PBEsol run on rhombohedral TiVMo2O6 in R3, [0001] axis strained by +2%, remaining dimensions unchanged (remark: doubtful) finished: magnetization M = 0.09 μB/atom
vdW-DF run on rhombohedral BaReF6 in R-3 finished: magnetization M = 0.38 μB/atom
rSCAN run on Mn2CoPb in F-43m, on the lattice of Mn2CoGe finished: magnetization M = 2.03 μB/atom
HSE06 run on rhombohedral CoPd3 in R-3m, pressurized to 5 GPa finished: magnetization M = 0.73 μB/atom [experimental value: CoPd3 (phase not stated) at ambient pressure: saturation moment per atom 0.84 μB]
MS-B86bl run on CoCu in Pm-3m finished: magnetization M = 0.86 μB/atom
r2SCAN-L run on tetragonal VFe in P4/nmm (remark: doubtful) finished: magnetization M = 0.71 μB/atom [experimental value: VFe (Pm-3m): net moment 0.41 μB/atom (roughly)]
mBEEF run on trigonal InMnVF6 in P312 finished: magnetization M = 0.78 μB/atom
PBEsol run on orthorhombic NiAg in Pmma, magnetic ordering: ferromagnetic finished: magnetization M = 0.13 μB/atom
HSE06 run on Cr2GaN MAX phase finished: magnetization M = 1.42 μB/atom
PBEsol run on Fe2Co9Cu in P4/mmm finished: magnetization M = 1.65 μB/atom
LDA run on FeRhCu in P4/nmm, on the lattice of FeRhPd finished: magnetization M = 0.88 μB/atom
vdW-DF run on Ti2Si2O7 in C2/m, +2.25% uniaxial strain along [010] finished: magnetization M = 0.18 μB/atom
r2SCAN run on tetragonal CoNi3Pt4 in I4/mmm finished: magnetization M = 0.78 μB/atom
r2SCAN run on CoAg6Al in P4/mmm, on the lattice of CoPt6Al finished: magnetization M = 0.00 μB/atom
LDA run on cubic NiRu in Pm-3m, same cell size and shape as NiCu finished: magnetization M = 0.00 μB/atom
HSE06 run on hexagonal CaLaGdCu6 in P6/mmm finished: magnetization M = 0.86 μB/atom
PBEsol run on monoclinic MgMnW2O8 in P2, ↑↑↓ spin order finished: magnetization M = 0.14 μB/atom
GAM run on trigonal CsCrSO6 in P312, ↑↑↓ spin order finished: magnetization M = 0.04 μB/atom
WC run on tetragonal TaMoCo4Al2 in P4/mmm finished: magnetization M = 0.55 μB/atom
vdW-DF-C09 run on tetragonal Mn4NiAl5 in P4/mmm finished: magnetization M = 0.86 μB/atom [experimental value: Ni0.2Mn0.8Al (alloy, Pm-3m): saturation moment per atom 0.62 μB (4 K, vibrating sample magnetometry)]
PBEsol run on tetragonal CrCu2ZnN in P4/mmm, under biaxial strain of -3% in the (001) plane finished: magnetization M = 0.24 μB/atom
MS-PBEl run on orthorhombic CrGeO3 in Pmma, magnetic ordering: ferromagnetic finished: magnetization M = 0.78 μB/atom
LDA run on tetragonal Co3NiCu2 in P4mm, under biaxial strain of +0.5% in the (001) plane finished: magnetization M = 0.87 μB/atom
r2SCAN-L run on orthorhombic NiFeSb2O8 in Cmmm finished: magnetization M = 0.33 μB/atom
mTASK run on tetragonal FeNi9Cu2 in P4/mmm, +2.4% strain applied along the [001] axis finished: magnetization M = 0.78 μB/atom
PBEsol+SOC run on tetragonal Cr3FeAl4 in P4/mmm (remark: not the ground state) finished: magnetization M = 1.10 μB/atom
PBEsol run on tetragonal HfTiAg3 in P4mm, same cell size and shape as HfTiCu3 finished: magnetization M = 0.04 μB/atom
LDA run on FeCo2Ni9 in P4/mmm, at 4 GPa finished: magnetization M = 0.94 μB/atom
PBEsol run on rhombohedral La2Fe17 in R-3m finished: magnetization M = 1.60 μB/atom
r2SCAN run on CeVO4 in C2/c, on the lattice of CeNbO4 finished: magnetization M = 0.17 μB/atom
mBEEF run on orthorhombic FePd5 in Cmmm finished: magnetization M = 0.87 μB/atom
r2SCAN run on TiCo5Al4 in P4/mmm, +3% uniaxial strain along [110], other dimensions held finished: magnetization M = 0.18 μB/atom